Computed values

[DFT-r2SCAN] Y2CoOs3Si4 in P-4m2: modulus of elasticity in shear = 96 GPa, Young's modulus = 243 GPa
[DFT-r2SCAN] AlNi16Sm6Si6 in Fm-3m (remark: 4f moments left out; the magnetic order is undecided): maximum local moment m_max = 0.28 μB, spontaneous magnetization = 0.09 T, absolute spin polarisation at the Fermi level = 2 %, E(lowest non-FM order) − E(FM) = 3 meV per magnetic atom
[DFT-HSE06] Al2Lu2C3 in R-3m: calculated band gap = 0.3 eV
[DFT-r2SCAN] wurtzite MgSe: modulus of elasticity in shear = 17 GPa, Young's modulus = 47 GPa
[DFT-r2SCAN] Hf4In3C2 in P3m1: density ρ = 10.73 g cm⁻³, formation energy with respect to competing phases = 85 meV per atom, cohesive energy = 5.96 eV/atom, density of states at the Fermi level = 0.42 per eV per atom
[DFT-HSE06] PaGdO4 in Pmmn: calculated band gap = 4.6 eV
[DFT-r2SCAN] Be2Zr3Si2Sb2 in P-3m1: E_f = -0.6 eV/atom
[r2SCAN+rVV10] CuSr2AsTe in P6_3/mmc: magnetization M = 0.0 μ_B/atom
[DFT-r2SCAN] WYO4(10-1) surface in P-1: surface energy per unit area = 0.8 J m-2
[DFT-r2SCAN] Tl2Pd5Y in I4/mmm: density ρ = 11.80 g cm⁻³, formation energy with respect to competing phases = 85 meV per atom, cohesive energy = 4.07 eV/atom, density of states at the Fermi level = 0.29 per eV per atom
[DFT-r2SCAN] CdAg2SiSeS3 in Cm (remark: no self-trapped carrier was found): self-trapping energy of the hole polaron = 0.00 eV
[DFT-r2SCAN] D019 Al3Y: E_f = -0.5 eV/atom [measured: formation enthalpy -185.6 kJ/mol (Calvet calorimetry)]